Within r2SCAN+rVV10, In2Ga2Se3Te (Cm) (-1% biaxial strain in the (100) plane) is found to have a volume of 28.0 Å³/atom.

Within PBEsol, Ba2CaAu (P4/mmm) is found to have a volume of 39.7 Å³/atom.

MgLa2SiO6 (R-3) was studied in MACE-MPA-0 (machine-learned potential), where its volume equals 11.3 Å³/atom.

beta-CuAlO2 was studied in PBEsol, where its volume equals 10.9 Å³/atom. Experiment gives CuAlO2 (R-3m) a volume of 10.04 Å³/atom (diffraction).